First-principles data

Sb₂Se [#129] was studied in r²SCAN+D3(BJ), where its density equals 6.341 g/cm^3, its avg. NN distance r_NN equals 2.882 Å, its lattice parameter a equals 3.637 Å, its lattice parameter c equals 12.77 Å and its first-shell ⟨d⟩ at the Sb site equals 3.566 Å.
EuFeCoP₂ [#119] was studied in DFT-PBEsol, where its density equals 7.487 g/cm^3, its avg. NN distance r_NN equals 2.348 Å, its lattice parameter a equals 3.699 Å, its lattice parameter c equals 10.66 Å and its mean bond length between the Eu site and its 20 nearest neighbours equals 3.245 Å.
Within DFT-PBEsol, VGe [#198] is found to have a density of 7.350 g/cm^3, an avg. NN distance r_NN of 2.438 Å, a lattice parameter a of 4.816 Å and a mean bond length between the V site and its 13 nearest neighbours of 2.755 Å.
Within hybrid DFT (HSE06), KRbNaBiF₆ [#216] is found to have a density of 4.240 g/cm^3, an avg. NN distance r_NN of 2.437 Å, a lattice parameter a of 9.033 Å and a mean bond length between the Bi site and its 6 nearest neighbours of 2.244 Å.
Within DFT (r2SCAN), BeMg₃Te₄ [#121] is found to have a density of 4.006 g/cm^3, an avg. NN distance r_NN of 2.601 Å, a lattice parameter a of 6.278 Å, a lattice parameter c of 12.46 Å and a first-shell ⟨d⟩ at the Te site of 2.484 Å.
Within DFT (r2SCAN), NbFeSb [F-43m] (-3% biaxial strain in the (001) plane) is found to have a density of 9.018 g/cm^3, an avg. NN distance r_NN of 2.530 Å, a minimum first-shell distance around Nb of 2.530 Å, a longest Nb–neighbour distance in the first coordination sphere of 2.530 Å and an ε_⊥ (normal to the (001) plane) of 1.915 %.
Within DFT (r2SCAN), Ge₆S₅Te [#12] is found to have a density of 4.677 g/cm^3, an avg. NN distance r_NN of 2.573 Å, a lattice parameter a of 6.681 Å, a lattice parameter b of 12.00 Å, a lattice parameter c of 6.812 Å and an angle β between the conventional lattice vectors a and c of 109.8 degrees.
Within DFT (r2SCAN), Cu₂B₂STe₂Se [#5] is found to have a density of 5.807 g/cm^3, an avg. NN distance r_NN of 2.143 Å, a lattice parameter a of 11.21 Å, a lattice parameter b of 5.599 Å, a lattice parameter c of 5.279 Å and an angle β between the conventional lattice vectors a and c of 117.3 degrees.
HgPbSe₂ [#115] was studied in DFT (r2SCAN), where its density equals 6.800 g/cm^3, its avg. NN distance r_NN equals 2.763 Å, its average bond length from Hg to its 4 closest atoms equals 2.701 Å and its average bond length from Pb to its 4 closest atoms equals 2.951 Å.
AuAgSe4 [P2/c] was studied in DFT (r2SCAN), where its density equals 7.187 g/cm^3, its avg. NN distance r_NN equals 2.443 Å, its lattice parameter a equals 8.396 Å, its lattice parameter b equals 4.371 Å, its lattice parameter c equals 9.256 Å and its angle β between the conventional lattice vectors a and c equals 122.4 degrees.
Sn₂PtSe₅S [#8] was studied in r²SCAN+rVV10, where its density equals 6.421 g/cm^3, its avg. NN distance r_NN equals 2.507 Å, its lattice parameter a equals 6.484 Å, its lattice parameter b equals 11.25 Å, its lattice parameter c equals 6.093 Å and its angle β between the conventional lattice vectors a and c equals 91.37 degrees.
Within DFT (r2SCAN), zinc-blende BeSe [F-43m] (-0.5% biaxial strain in the (001) plane) is found to have a density of 4.275 g/cm^3, an avg. NN distance r_NN of 2.231 Å, a minimum first-shell distance around Be of 2.231 Å, a longest Be–neighbour distance in the first coordination sphere of 2.231 Å and an ε_⊥ (normal to the (001) plane) of 0.384 %. In experiments on unstrained BeSe (sphalerite, F-43m), the density is 4.315 g/cm³.
MoSnS3Se [C2/m] was studied in DFT (r2SCAN), where its density equals 4.667 g/cm^3, its avg. NN distance r_NN equals 2.464 Å, its lattice parameter a equals 13.01 Å, its lattice parameter b equals 6.829 Å, its lattice parameter c equals 7.544 Å and its angle β between the conventional lattice vectors a and c equals 124.1 degrees.
Within hybrid DFT (HSE06), YInW₂O₈ [#164] is found to have a density of 4.836 g/cm^3, an avg. NN distance r_NN of 1.915 Å, a lattice parameter a of 6.017 Å, a lattice parameter c of 7.659 Å and a mean bond length between the Y site and its 6 nearest neighbours of 2.241 Å.
Within hybrid DFT (HSE06), gamma-copper(I) bromide is found to have a density of 5.053 g/cm^3, an avg. NN distance r_NN of 2.483 Å, a lattice parameter a of 5.734 Å and a mean bond length between the Br site and its 4 nearest neighbours of 2.483 Å. In the lab, it shows a density of 5.1 g/cm³ and a = 5.691 Å (sphalerite, 298 K).
MgZn₃Se₂Te₂ [#156] was studied in DFT (r2SCAN), where its density equals 4.928 g/cm^3, its avg. NN distance r_NN equals 2.544 Å, its lattice parameter a equals 4.206 Å, its lattice parameter c equals 13.94 Å and its mean bond length between the Mg site and its 4 nearest neighbours equals 2.670 Å.
Within DFT (r2SCAN), strontium yttrium oxide [#227] is found to have a density of 4.679 g/cm^3, an avg. NN distance r_NN of 2.307 Å, a lattice parameter a of 9.779 Å and a mean bond length between the Y site and its 6 nearest neighbours of 2.291 Å. As measured, SrY2O4 (Pnma) has a density of 5.28 g/cm³ (ceramic, 298 K, bulk density of sintered sample, 98.8% dense).
Within rVV10, Pb₃GeSe₈ [#10] is found to have a density of 6.799 g/cm^3, an avg. NN distance r_NN of 2.874 Å, a lattice parameter a of 7.474 Å, a lattice parameter b of 4.109 Å, a lattice parameter c of 10.63 Å and an angle β between the conventional lattice vectors a and c of 97.39 degrees.
In₂Al₅Sb₇ [#160] was studied in DFT (r2SCAN), where its density equals 4.653 g/cm^3, its avg. NN distance r_NN equals 2.692 Å, its lattice parameter a equals 4.442 Å, its lattice parameter c equals 76.25 Å and its mean bond length between the Sb site and its 4 nearest neighbours equals 2.722 Å.
Within DFT-PBEsol, Sr₃FeCu₂O₆ [#12] is found to have a density of 5.767 g/cm^3, an avg. NN distance r_NN of 2.066 Å, a lattice parameter a of 8.782 Å, a lattice parameter b of 5.506 Å, a lattice parameter c of 6.500 Å and an angle β between the conventional lattice vectors a and c of 96.98 degrees.
Nb₃W₅ [#229] was studied in DFT (r2SCAN), where its density equals 15.02 g/cm^3, its avg. NN distance r_NN equals 2.781 Å, its lattice parameter a equals 6.422 Å and its mean bond length between the Nb site and its 8 nearest neighbours equals 2.781 Å.
Within DFT (r2SCAN), CuAu-type copper indium sulfide is found to have a density of 4.745 g/cm^3, an avg. NN distance r_NN of 2.357 Å, a lattice parameter a of 3.932 Å, a lattice parameter c of 5.489 Å and a mean bond length between the In site and its 4 nearest neighbours of 2.488 Å. In experiments on it, a = 3.932, c = 5.498 Å (single crystal, single-crystal X-ray diffraction). In experiments on CuInS2 (chalcopyrite, I-42d), the density is 4.75 g/cm³.
K₂YInO₄ [#10] was studied in DFT (r2SCAN), where its density equals 4.705 g/cm^3, its avg. NN distance r_NN equals 2.377 Å, its lattice parameter a equals 5.830 Å, its lattice parameter b equals 3.390 Å, its lattice parameter c equals 6.487 Å and its angle β between the conventional lattice vectors a and c equals 107.8 degrees.
Within rVV10, V₄Se₄Br₃Cl [#8] is found to have a density of 4.756 g/cm^3, an avg. NN distance r_NN of 2.506 Å, a lattice parameter a of 12.20 Å, a lattice parameter b of 7.330 Å, a lattice parameter c of 8.680 Å and an angle β between the conventional lattice vectors a and c of 134.3 degrees.
Mg₁₀GdY [#12] was studied in DFT-PBEsol, where its density equals 2.804 g/cm^3, its avg. NN distance r_NN equals 3.140 Å, its lattice parameter a equals 9.165 Å, its lattice parameter b equals 9.526 Å, its lattice parameter c equals 7.016 Å and its angle β between the conventional lattice vectors a and c equals 108.9 degrees.
In₄BNP₄ [#8] was studied in hybrid DFT (HSE06), where its density equals 5.009 g/cm^3, its avg. NN distance r_NN equals 2.182 Å, its lattice parameter a equals 12.36 Å, its lattice parameter b equals 3.865 Å, its lattice parameter c equals 9.538 Å and its angle β between the conventional lattice vectors a and c equals 117.8 degrees.
Within DFT (r2SCAN), Cu₂As [#129] is found to have a density of 7.992 g/cm^3, an avg. NN distance r_NN of 2.457 Å, a lattice parameter a of 3.785 Å, a lattice parameter c of 5.858 Å and a first-shell ⟨d⟩ at the Cu site of 2.555 Å. When it is measured, a = 3.788, c = 5.942 Å (Cu2Sb type).
Within DFT (r2SCAN), CaScCuTe3 [P21/m] is found to have a density of 5.356 g/cm^3, an avg. NN distance r_NN of 2.830 Å, a lattice parameter a of 8.361 Å, a lattice parameter b of 4.154 Å, a lattice parameter c of 9.756 Å and an angle β between the conventional lattice vectors a and c of 103.5 degrees.
Within DFT (r2SCAN), YZrZnCd [I4/mmm] is found to have a density of 6.732 g/cm^3, an avg. NN distance r_NN of 3.010 Å, a lattice parameter a of 4.986 Å, a lattice parameter c of 14.21 Å, an average bond length from Zn to its 9 closest atoms of 3.084 Å and an average bond length from Cd to its 9 closest atoms of 3.082 Å.
Within DFT-PBEsol, TaAlB₄ [#191] is found to have a density of 7.923 g/cm^3, an avg. NN distance r_NN of 1.959 Å, a lattice parameter a of 2.991 Å, a lattice parameter c of 6.796 Å and a mean bond length between the Ta site and its 12 nearest neighbours of 2.462 Å.
Within DFT (r2SCAN), Zn₂AlPN₄ [#82] is found to have a density of 4.905 g/cm^3, an avg. NN distance r_NN of 1.777 Å, a lattice parameter a of 4.441 Å, a lattice parameter c of 8.402 Å and a mean bond length between the Al site and its 4 nearest neighbours of 1.870 Å.
TiTe₂Se [#11] was studied in r²SCAN+D3(BJ), where its density equals 6.443 g/cm^3, its avg. NN distance r_NN equals 2.672 Å, its lattice parameter a equals 5.560 Å, its lattice parameter b equals 3.659 Å, its lattice parameter c equals 9.860 Å and its angle β between the conventional lattice vectors a and c equals 101.0 degrees.